Computed values

Q: What does revPBE+D3 give for red copper oxide (space group No. 224)?
A: The mean atomic volume is 13.3 Å³ per atom.
Measurements on it find a volume of 12.96 Å³/atom (diffraction).

Q: What does GLLB-SC give for germanium(II) fluoride (space group No. 62)?
A: The directional harmonic mean hole mass ⟨1/mh*⟩⁻¹ is 3.120 m₀.

Task: estimate the PET-MAD-S 1.6 (machine-learned potential) result for W3VGe2Si6 (space group No. 8).
Answer: ΔEf -0.22 eV/atom

Q: What does r2SCAN+D3(BJ) give for AuGaSSe (space group Cm)?
A: The unit cell dimension a is 10.17 Å, the b lattice parameter is 4.344 Å, the c-axis length is 4.057 Å, the mass per unit volume is 7.027 g/cm3, the ⟨dNN⟩ is 2.383 Å and the lattice angle β of the conventional cell is 94.73 degrees.

Q: What does HSE06 give for SnZrSe4 (space group No. 164)?
A: The calculated bandgap energy is 1.02 eV.

Q: What does MACE-MPA-0 (machine-learned potential) give for Pd2NiFe9 (space group No. 123)?
A: The elastic stiffness coefficient c44 is 110.4 GPa, the Poisson's ratio (Voigt–Reuss–Hill average) is 0.350, the longitudinal sound velocity vl (polycrystalline) is 5.500 km/s, the transverse sound velocity vt of the polycrystalline aggregate is 2.645 km/s and the ΘD (elastic) is 380.5 K.

Q: What does PET-MAD-S 1.6 (machine-learned potential) give for Li2GeMoSe6 (space group No. 148)?
A: The mean atomic volume is 20.2 Å³ per atom.

Q: What does GFN1-xTB (tight binding) give for Al2GaP3 (space group No. 44) (remark: without LO-TO splitting)?
A: The maximum zone-center phonon frequency (no LO-TO splitting) is 386 cm^-1.

Q: What does PBEsol give for Co2LiNaO4 (space group No. 25) (-0.8% uniaxial strain along [001]) (remark: doubtful)?
A: The density of states N(E) averaged over approximately EF ± 0.2 eV is 0.389 states/eV per atom.

Q: What does SevenNet-l3i5 (machine-learned potential) give for PbTi2Li4SiO10 (space group No. 115)?
A: The ΔEf is -2.30 eV/atom.

Q: What does PBEsol give for Cd2AsBr (space group No. 156) (-0.5% biaxial strain in the (0001) plane) (remark: without LO-TO splitting)?
A: The maximum zone-center phonon frequency (no LO-TO splitting) is 215 cm^-1.

Task: estimate the LDA result for ordered Sn0.25Ge0.75Se (space group No. 6) (+1% uniaxial strain along [100]).
Answer: calculated bandgap energy 0.49 eV

Q: What does PBEsol+D3(BJ) give for Al2GaBN4 (space group No. 187) (remark: doubtful: it includes the strain energy of another functional's geometry)?
A: The ΔEf is -0.31 eV/atom.

Q: What does PBEsol give for MnHfSr2O6 (space group No. 123) (-2% uniaxial strain along [001]) (remark: not the ground state; doubtful)?
A: The density of states N(E) averaged over approximately EF ± 0.2 eV is 0.209 states/eV per atom and the degree of spin polarisation around EF is 90.63 %.

Task: estimate the MACE-MPA-0+D3(BJ) (machine-learned potential) result for Sn3TiSe8 (space group No. 164) (+1% uniaxial strain along [1-100]).
Answer: elastic strain energy 0.656 meV per atom and σ (uniaxial, tension positive) 0.843 GPa

Task: estimate the r2SCAN result for lead zirconate titanate 50/50 (space group No. 25) (started as Pm).
Answer: ΔEf -2.62 eV/atom

Task: estimate the SevenNet-0 (machine-learned potential) result for TiNbN2 (space group No. 123) (on the lattice of HfTiN2).
Answer: G_Hill 92.48 GPa, aggregate Young's modulus Y (VRH) 248.2 GPa, elastic stiffness coefficient c11 381.1 GPa, elastic stiffness coefficient c12 273.2 GPa, elastic stiffness coefficient c13 133.3 GPa and elastic stiffness coefficient c33 513.2 GPa

Q: What does PBE give for fcc titanium (+3% biaxial strain in the (110) plane)?
A: The density of states N(E) averaged over approximately EF ± 0.2 eV is 1.797 states/eV per atom, the average electron speed at the Fermi level is 3.197 10⁵ m/s, the elastic strain energy is 14.53 meV per atom and the mean biaxial stress (tension positive) is 5.133 GPa.

Q: What does r2SCAN give for ordered PtSi0.25Ge0.75 (space group No. 6)?
A: The shortest Pt nearest-neighbour distance is 2.395 Å and the distance from platinum to the furthest atom in its first coordination sphere is 3.064 Å.

Q: What does rVV10 give for aluminum monophosphide (space group No. 166)?
A: The mean atomic volume is 21.7 Å³ per atom.

Q: What does PBE give for InCdAgSb2 (space group No. 36)?
A: The distance from indium to the furthest atom in its first coordination sphere is 3.154 Å.

Task: estimate the PBEsol result for AuCuSn2 (space group P-6m2) (-3% uniaxial strain along [1-100]).
Answer: average lateral strain 1.138 %

Q: What does PBEsol give for ilmenite-type MgSnO3 (space group R-3)?
A: The mean atomic volume is 11.3 Å³ per atom.

Q: What does GLLB-SC give for GaInSSe (space group No. 156) (+3% biaxial strain in the (0001) plane)?
A: The directional harmonic mean hole mass ⟨1/mh*⟩⁻¹ is 0.229 m₀.